Within GGA-PBEsol, InC3O6H3 (space group R3m) is found to have a shear modulus (VRH average) of 23.20 GPa, a Hill Young's modulus E$_H$ of 63.98 GPa, a C$_{11}$ of 142.0 GPa, a C$_{12}$ of 92.57 GPa and a C$_{13}$ of 60.30 GPa.
Mo$_6$CuAl (space group Pm$\bar{3}$, no. 200) was studied in PET-MAD-S 1.6 (machine-learned potential), where its ΔE$_f$ equals -0.1 eV/atom.
Nb$_5$In (space group P4/mmm, no. 123) (+3.6% biaxial (001) strain at constant perpendicular cell length) was studied in AM05, where its average DOS within approximately ±0.2 eV of the Fermi level equals 0.807 states/eV per atom, its E$_{strain}$ equals 50.34 meV atom⁻¹ and its ⟨σ$_∥$⟩ (tension positive) equals 11.85 GPa.
Within PET-OMat-S (machine-learned potential), Cs$_2$MoF$_5$ (space group P4/mmm, no. 123) (remark: not the ground state) is found to have a lowest ω$_{opt}$(Γ) (< 0 if imaginary) of 36.03 cm⁻¹.
Within HSE03, ordered Mg$_{0.75}$Zn$_{0.25}$Se$_{0.25}$Te$_{0.75}$ (space group Pm, no. 6) is found to have a calculated band gap of 2.2 eV.
Ta$_2$NbCN$_2$ (space group Ama2, no. 40) was studied in GGA-PBEsol, where its ΔE$_f$ equals -1.0 eV/atom.
LaZnGa$_2$ (space group R$\bar{3}$m, no. 166) was studied in HSE, where its atomic volume equals 22 Å³/atom.
Rb3CdH5 (space group I4/mcm) (+2.4% biaxial strain in the (001) plane, other dimensions held) was studied in r²SCAN, where its average nearest-neighbor distance equals 2.340 Å, its shortest bond length from Rb to its first coordination sphere equals 2.936 Å and its d$_{max}$ from Rb to its first coordination shell equals 3.396 Å.
Cu$_2$AlBSe$_4$ (space group I$\bar{4}$, no. 82) (uniaxial strain ∥ [001]: +3%) was studied in HSE, where its calculated minimum direct band gap equals 2.592 eV, its E$_{strain}$ equals 3.743 meV atom⁻¹ and its uniaxial tensile stress (negative in compression) equals 2.132 GPa.
Within GGA-PBEsol, Ir$_2$Au (space group I4/mmm, no. 139) is found to have a bulk resistivity at room temperature of 13 μΩ·cm.
Within MGGAC, Cd$_2$GaPN$_4$ (space group Pmn2$_1$, no. 31) is found to have an electron effective mass of 0.25 m0.
Within HSE, RbK2Br3 (space group P-3m1) is found to have an atomic volume of 39 Å³/atom.
germanium telluride (GeTe) (space group Pmn2$_1$, no. 31) was studied in rVV10 (remark: without LO-TO splitting), where its top zone-centre optical mode equals 140 cm⁻¹. Experiment gives GeTe (rhombohedral ferroelectric, R3m) a highest zone-centre phonon of 127 cm⁻¹ (Raman scattering).
ScZr$_2$N$_3$ (space group P$\bar{3}$m1, no. 164) was studied in HSE (remark: without LO-TO splitting), where its top zone-centre optical mode equals 551 cm⁻¹.
Within GGA-PBEsol, Ga$_3$NAs$_2$ (space group P3m1, no. 156) (external pressure of 3 GPa) is found to have an atomic volume of 18 Å³/atom.
Within rMS-RPBEl, ordered TiTaSi$_{0.25}$Ge$_{0.75}$ (space group Amm2, no. 38) (constrained to the Zr$_4$Ta$_4$SiGe$_3$ lattice) is found to have a calculated band gap of 0.0 eV.